Computed values

N3Y2Zr2 in R-3m by DFT-r2SCAN (remark: the magnetic order is undecided) → maximum atomic magnetic moment μ_max 0.04 Bohr magnetons, volume magnetization μ0M 0.03 T, absolute spin polarisation at the Fermi level 32 %
NbW8 (2-1-13) in R-3 by DFT-r2SCAN → E_surf 3.4 J m⁻²
AgCuHgSnTe4 in I-4 by DFT-r2SCAN → crystallographic density Dx 6.48 g/cm³, formation energy ΔEcp relative to the most competing phases -2 meV/atom, cohesive energy 2.63 eV atom⁻¹
In5Rh6Zn in Cmmm by DFT-r2SCAN → compression modulus 175 GPa
Cu2NaS2 (0001) in P-3m1, slab: large by RPBE → chlorine adsorption energy calculated with the RPBE functional 0.85 eV
β-AgGaO2 by DFT-HSE06 → calculated minimum direct band gap 1.94 eV, calculated band gap including spin-orbit coupling 1.78 eV [experiment: band gap = 2.1 eV (β), band gap = 2.19 eV (powder)]
Nb2Pd3Se8 in Pbam by r²SCAN+rVV10 → calculated band gap 0.6 eV
Ba8Co7O21 in Cc by r²SCAN+U → ΔEf -2.0 eV atom⁻¹
Ag4CuLi3 (114) in I4/mmm by DFT-r2SCAN → vacuum work function 3.6 eV
La2MgSb2 in I4/mmm by DFT-r2SCAN → mean formation energy of a set of vacancies 1.17 eV
MnCo4Ge6 in P-3m1 by DFT-r2SCAN → crystallographic density Dx 7.85 g/cm³, formation energy ΔEcp relative to the most competing phases 231 meV/atom, cohesive energy 4.03 eV atom⁻¹, DOS at the Fermi level 0.35 per eV per atom
AgBaLaTe3 (011) in Cmcm by DFT-r2SCAN → E_surf 0.4 J m⁻²
Fe8O9 (20-3) in P-1 by r²SCAN+U → adsorption energy E_ads of H2O on a surface metal or metalloid cation -0.93 eV, adsorption energy E_ads of CO on a surface metal or metalloid cation -0.38 eV
Co2GaGe (110) in Fm-3m by the study of adsorption in BEEF-vdW (on RPBE's structures) → standard deviation of the oxygen adsorption energy over the BEEF-vdW ensemble 0.33 eV
Ag2CdSnS4 in Pm, interstitial Li by the study of a defect (r²SCAN+rVV10, against HSE06's band edges) → defect formation energy for a midgap Fermi level, minimized over the allowed atomic chemical potentials 0.04 eV, energy to form the interstitial from its elemental reservoir at a mid-gap Fermi level -2.21 eV
Ca6HfO8 in Fm-3m by DD-RSH-CAM with spin-orbit coupling → offset of the lowest direct gap above the band gap calculated with DD-RSH-CAM 0.00 eV
Sc3SeTe (100) in P2_1/m by DFT-r2SCAN → vacuum work function 2.9 eV
B6Co12Y in R-3m by DFT-r2SCAN → magnetic moment per atom 0.5 Bohr magnetons per atom [experiment: saturation moment per atom = 0.289 μB (SrNi12B6 type, 77 K)]
Ni5Rh4 (101) in I4/mmm by DFT-r2SCAN → E_surf 2.4 J m⁻²
MgAl2GeN4 in I-42m by DFT-r2SCAN → crystallographic density Dx 3.89 g/cm³, formation energy ΔEcp relative to the most competing phases 38 meV/atom, cohesive energy 5.14 eV atom⁻¹
Cu2Rb2S4Th in C2/m by DFT-HSE06 → calculated minimum direct band gap 1.98 eV
ilmenite-type O3SnZn by DFT-r2SCAN → CB to CB+1 separation ΔE at the CBM k-point 4.03 eV, smallest energy separation to the next band among states near the valence band maximum 0.00 eV, hole effective mass in the lightest direction 2.26 m₀, mh* along the heaviest direction 4.65 m₀, energy separation between the VBM and the opposite-spin valence band edge 0.00 eV, separation ΔE between the top valence band and the next lower band at the hole band edge 0.35 eV
Li4FeW2SbO12 in P1, element: O, face: (0 1 0) by r²SCAN+U → surface oxygen vacancy formation energy 1.27 eV
AlCuEr2 in P4/mmm by r²SCAN+rVV10 → mean atomic volume 21 Å³ per atom